DFT results

hybrid DFT (HSE06) gives AlC3Ti2W2 (P6_3mc, no. 186) a N(E) within ~0.4 eV of EF of 0.211 states/eV per atom.
rev-vdW-DF2 gives NiRh4 (I4/m, no. 87) (remark: doubtful: it includes the strain energy of another functional's geometry) an enthalpy of formation of 0.02 eV/atom.
DFT (r2SCAN) predicts that Lu substituting for Sc (site 2 of 2) in Sc8GeAs5 (I-4) (1 in 16) has a ΔE_sub of 0.14 eV.
PBEsol+DMFT predicts that the (111) surface plane of H6Mg2Ru (Fm-3m, no. 225) (d_slab = 3.8 Å) has a maximum long-time d-shell magnetic moment in the paramagnetic phase of 0.021 μ_B and a largest instantaneous d-electron local moment of 1.188 μ_B.
rVV10 gives CdS2Sn (P4/mmm, no. 123) a N(E) within ~0.4 eV of EF of 0.169 states/eV per atom.
TPSS predicts that N substituting for O (NO) (next to 2 Cd, 1 Mg and 1 Zn) in CdMgO4Zn2 (Pm, no. 6) (25% N-doped) has a calculated widest band gap in the vicinity of the Fermi level of 0.289 eV and a calculated E_gap (HOMO-LUMO) of 0.000 eV.
hybrid DFT (HSE06) gives the (11-20) surface of PdPbF6 (R-3m) (3.7 Å film) a calculated VBM–CBM gap of 3.45 eV.
hybrid DFT (HSE06) gives the (001) surface plane of Cd4MgO5 (I4/m, no. 87) (d_slab = 6.9 Å) an ionization potential of 5.47 eV.
hybrid DFT (HSE06) gives Cs2PdI2Cl4 (I4/mmm) a mean atomic volume of 34.9 Å³ per atom. Experimentally, it has a volume of 33.15 Å³/atom (diffraction).
DFT (r2SCAN) gives Se substituting for As in a sheet of AsP3 (1 in 12) (remark: doubtful) an ionization potential of 5.50 eV.
r2SCAN+D3(BJ) predicts that Pd4S7Se (P3m1, no. 156) has a N(E) within ~0.4 eV of EF of 0.315 states/eV per atom and an energy of mixing ΔE_mix (reference states: PdSe2 and PdS2, both in space group P-3m1) of 1.908 meV per atom.
hybrid DFT (HSE06) gives a neutral Ni vacancy (VNi) (12-fold site) in BaGe2Ni3 (P6_3/mmc, no. 194) (36-atom cell, μi = μi(pure element)) (remark: doubtful: it includes the strain energy of another functional's geometry) a defect formation enthalpy ΔHf of 0.83 eV.